Simulation summary

## Mg2MnB6 (C2/m), (001) surface, 6.2 Å film
DFT-PBE results
total magnetic moment per atom: 0.25 Bohr magnetons per atom

## hexagonal NiCsCl3 (P6_3/mmc, #194)
optB88-vdW results
total magnetic moment per atom: 0.39 Bohr magnetons per atom

## orthorhombic NiPd (Pmmn, #59), (001) face, t_film = 10.8 Å
vdW-DF-cx results
total magnetic moment per atom: 0.55 Bohr magnetons per atom

## hexagonal Co12IrPd3 (P-6m2, #187)
DFT-r2SCAN results
total magnetic moment per atom: 1.46 Bohr magnetons per atom

## NiAs-type CrTe (P6_3/mmc, #194), (10-10) face, t_film = 7.0 Å
DFT-r2SCAN results
total magnetic moment per atom: 2.00 Bohr magnetons per atom

## cubic WNiPb2O6 (Fm-3m, #225)
WC results
total magnetic moment per atom: 0.20 Bohr magnetons per atom

## monoclinic NiPt2Co4 (C2/m, #12), (100) face, t_film = 8.5 Å
DFT-PBEsol results
total magnetic moment per atom: 1.24 Bohr magnetons per atom

## D03 CoFe3
r2SCAN+rVV10 results
total magnetic moment per atom: 2.44 Bohr magnetons per atom
measured: CoFe3 (phase not stated): saturation moment per atom 2.5 μB (approximate peak value of Fe-Co alloys near this composition)

## hexagonal CuCo (P-6m2, #187), (11-20) face, t_film = 6.2 Å
DFT-PBE results
total magnetic moment per atom: 0.89 Bohr magnetons per atom

## Co2Fe3, (0001) slab, around 8 Å thick, {111} surface in the parent cubic setting, substitutional Ni on the outermost Co sites
DFT-PBE results
total magnetic moment per atom: 2.12 Bohr magnetons per atom

## tetragonal MnMgGe (P4/nmm, #129), (100) face, t_film = 7.8 Å
vdW-DF-C09 results
total magnetic moment per atom: 0.80 Bohr magnetons per atom

## L12-ordered PtFe3
vdW-DF-cx results
total magnetic moment per atom: 2.11 Bohr magnetons per atom
measured: saturation moment per atom 2.2 μB (Cu3Au (L1_2) type, ordered, extrapolated to 0 K, magnetization)

## CdMnCl4 (C2/m), sheet, 1 layer
LDA+U results
total magnetic moment per atom: 0.83 Bohr magnetons per atom

## orthorhombic Ir2CoMn3Ge6 (Cmmm, #65)
DFT (LDA) results
total magnetic moment per atom: 0.41 Bohr magnetons per atom

## tetragonal NbVO4 (P-42_1m, #113)
DFT-PBE results
total magnetic moment per atom: 0.33 Bohr magnetons per atom

## Sm (P63/mmc)
DFT-PBE results
total magnetic moment per atom: 6.62 Bohr magnetons per atom

## Li4Mn3FeAs4O16 (Pm)
DFT-HSE06 results
remark: not the ground state
total magnetic moment per atom: 0.68 Bohr magnetons per atom

## awaruite (FeNi3), (111) face, t_film = 4.1 Å
DFT-PBEsol results
total magnetic moment per atom: 1.19 Bohr magnetons per atom

## orthorhombic NiCo2Ti3Ge3 (Amm2, #38)
vdW-DF-cx results
total magnetic moment per atom: 0.00 Bohr magnetons per atom

## Li2CuO2 (Immm), (010) surface, 3.6 Å film
DFT (LDA) results
total magnetic moment per atom: 0.20 Bohr magnetons per atom

## cubic VZr3 (Fm-3m, #225)
DFT-PBEsol results
total magnetic moment per atom: 0.47 Bohr magnetons per atom

## CoCu2 (Fm-3m), (311) surface, 4.9 Å film
DFT-r2SCAN results
total magnetic moment per atom: 0.64 Bohr magnetons per atom

## L10 NiCo (P4/mmm, #123)
DFT (LDA) results
total magnetic moment per atom: 1.13 Bohr magnetons per atom
measured: Co0.5Ni0.5 (alloy, Fm-3m): saturation moment per atom 1.14 μB

## Ni (Fm-3m)
WC results
total magnetic moment per atom: 0.60 Bohr magnetons per atom
measured: saturation moment per atom 0.6 μB (bulk value)

## tetragonal NbTiO4 (I-4m2, #119)
PBE+U results
total magnetic moment per atom: 0.00 Bohr magnetons per atom

## Ru2Fe4CoNi5 (I4mm)
DFT-PBE results
total magnetic moment per atom: 1.27 Bohr magnetons per atom

## NiCoFe, (010) slab, ~9 Å thick, indexed on the ordered crystal's axes, outermost Fe replaced by Mn
DFT-PBEsol results
total magnetic moment per atom: 1.73 Bohr magnetons per atom

## Co (Fm-3m), (110) surface, 11.0 Å film
DFT-PBEsol results
total magnetic moment per atom: 1.67 Bohr magnetons per atom

## orthorhombic Co4FeMn3B4 (Amm2, #38)
DFT-PBE results
total magnetic moment per atom: 0.77 Bohr magnetons per atom

## olivine-type MnLiAsO4
DFT-PBE results
remark: not the ground state
total magnetic moment per atom: 0.71 Bohr magnetons per atom

## orthorhombic NbRuO4 (F222, #22)
HSE03 results
total magnetic moment per atom: 0.17 Bohr magnetons per atom

## FeNi2 (I4/mmm)
DFT (LDA) results
total magnetic moment per atom: 1.27 Bohr magnetons per atom
measured: FeNi2 (alloy, Fm-3m): saturation moment per atom 1.444 μB (2 K, SQUID)